PBEsol gives Pt2S3Te in P-1 (at 1 GPa) an average DOS within approximately ±0.4 eV of the Fermi level of 0.259 states/eV per atom. SevenNet-0 (machine-learned potential) predicts that AgCuSi4Sb6 in Cm has an arithmetic mean of the Voigt and Reuss shear moduli of 9.93 GPa, a Hill-averaged Young's modulus of 28.03 GPa, a ν_VRH of 0.411, a vL (polycrystal) of 3.620 km/s, a S-wave velocity of the polycrystalline material of 1.407 km/s and a Debye characteristic temperature from elastic data of 156.5 K. PBEsol gives CsCuCoS2 (cesium copper cobalt sulfide) in I-4m2 (+4.5% uniaxial strain along [001]) a volume of 20.8 A^3/atom. r2SCAN predicts that RhAl7 intermetallic in P-6m2 (at 10 GPa) has a lattice parameter a of 4.262 Å, a cell length c of 7.588 Å, a mass density of 4.059 g/cm^3, an average nearest-neighbor distance of 2.480 Å and an average distance from the Al site to its first coordination shell of 2.696 Å. PBEsol gives Al2Au2GeO6 in C2/m a mass density of 7.785 g/cm^3, an average nearest-neighbor distance of 1.929 Å, a lattice parameter a of 4.980 Å, a b-axis length of 8.661 Å, a cell length c of 6.297 Å and a conventional unit cell angle β of 104.4 degrees. HSE06 gives Mo2CrRuN4 (molybdenum chromium ruthenium nitride) in P-3m1 (P-3m1 order with 9% unlike pairs) a calculated bandgap of 0.00 eV. r2SCAN gives Cu2SnTe3 (copper tin telluride) in Cc (-3% uniaxial strain along [001], other dimensions held) an average nearest-neighbor distance of 2.580 Å, a minimum first-shell coordination distance d_min of Te of 2.535 Å and a maximum first-shell bond length around tellurium of 2.846 Å. r2SCAN+D3(BJ) predicts that PdNO2F6 in Cmmm has a heat of formation of -0.94 eV atom⁻¹. vdW-DF-cx gives LuAu2O4 (lutetium gold oxide) in I41/a (remark: doubtful: it includes the strain energy of another functional's geometry) a heat of formation of -1.44 eV atom⁻¹. Stillinger-Weber (force field) predicts that Zn3STe2 in Imm2 has a volume of 25.4 A^3/atom. HSE06 gives InTlPt4Hf4Sb2 in I-4 a calculated bandgap of 1.15 eV. r2SCAN+D3(BJ) gives Na2TlCl5 in I4mm a median of the energy distribution of optical transitions of 9.152 eV. SCAN predicts that TaNb5P6 in Amm2 (-3% biaxial strain in the (100) plane, other dimensions held) has an average DOS within approximately ±0.4 eV of the Fermi level of 0.246 states/eV per atom. PET-OMAD-S (machine-learned potential) gives Sn6Se5Te in P-3m1 a volume of 27.0 A^3/atom. r2SCAN gives Cu3AuS2 (copper gold sulfide) in R32 (+3% uniaxial strain along [0001]) a hole effective mass mh* harmonically averaged over directions of 1.670 m_e, a strain energy of 2.141 meV/atom and a uniaxial stress (+ tensile, − compressive) of 1.200 GPa. PET-OMAD-S (machine-learned potential) predicts that Ba3SiS4O in R3m (at 1.5 GPa) has a volume of 26.3 A^3/atom. HSE06@PBE predicts that Rb2AgLaCl6 (rubidium silver lanthanum chloride) in Fm-3m (+0.75% biaxial strain in the (110) plane) has a calculated bandgap of 4.84 eV. PBEsol gives InGaAl5Sb7 (indium gallium aluminum antimonide) in R3m a Debye characteristic temperature from elastic data of 261.2 K. OFR2 predicts that ZrHf4Se8Te2 in P3m1 (at 8 GPa) has a calculated bandgap of 0.00 eV. OFR2 gives Ag2Ba2O2Se in Immm a me* of 0.22 m_e. PBEsol predicts that Ta2Nb2MoP5 (tantalum niobium molybdenum phosphide) in P-6m2 (-1.5% uniaxial strain along [11-20]) has an average DOS within approximately ±0.4 eV of the Fermi level of 0.296 states/eV per atom, a strain energy of 2.831 meV/atom and a uniaxial stress (+ tensile, − compressive) of -3.814 GPa. PBEsol gives AlB2-type CrB2 in P6/mmm (-1.5% biaxial strain in the (0001) plane) a volume of 7.3 A^3/atom. Measurements on unstrained CrB2 (P6/mmm) find a volume of 7.82 Å³/atom (diffraction). HSE06+D3(BJ) gives C6H4Br2O2Se in Pc (at 1 GPa) (remark: doubtful) a hole effective mass mh* harmonically averaged over directions of 4.322 m_e. PET-OMat-S (machine-learned potential) predicts that Ir7Al3 in C2/m (-1% biaxial strain in the (010) plane) has a strain energy of 3.130 meV/atom and a mean in-plane stress σ∥ (positive = tensile) of -3.647 GPa. r2SCAN+rVV10 gives SnSi3O6 in R3 (R3 order with 50% unlike pairs) a heat of formation of -2.13 eV atom⁻¹. PET-MAD-S 1.6 (machine-learned potential) predicts that Mg2ZnHg4Te7 (magnesium zinc mercury telluride) in R3m has a lowest optical-branch frequency at the BZ center (negative for an imaginary mode) of 12.50 cm⁻¹. GAM gives HgMg3S4 (mercury magnesium sulfide) in R3m an elastic constant C13 of 31.17 GPa, an elastic constant C33 of 92.59 GPa, an elastic constant C44 of 18.10 GPa, a ν_VRH of 0.321, a vL (polycrystal) of 4.794 km/s and a S-wave velocity of the polycrystalline material of 2.460 km/s. HSE06 gives InAl2GaSb3As in Pm (+2% biaxial strain in the (001) plane) a calculated bandgap of 0.20 eV. r2SCAN gives VMnFeGa intermetallic in P42/mmc (remark: doubtful: the cell isn't fully relaxed) a magnetic moment of 0.93 Bohr magnetons per atom. In the lab, VMnFeGa (alloy, disordered L2_1-type Heusler, Fe/Mn mixed 50:50, Fm-3m) shows a saturation moment per atom of 0.23 μB (5 K, isothermal magnetization). rVV10 gives Co3AgAl4 intermetallic in P3m1 (on the lattice of Co3CuAl4) an elastic constant C13 of 90.79 GPa, an elastic constant C33 of 272.1 GPa, an elastic constant C44 of 42.77 GPa, a largest single-site spin moment (m_max) of 1.262 Bohr magnetons and a ν_VRH of 0.345. HSEsol gives Rb2O8IBr in I-4m2 (at 2.5 GPa) a calculated smallest valence-to-conduction band gap at the same k-point of 4.607 eV. PBEsol predicts that Al3GaAs2P2 in Pm (-4.5% uniaxial strain along [010]) has a volume of 21.1 A^3/atom.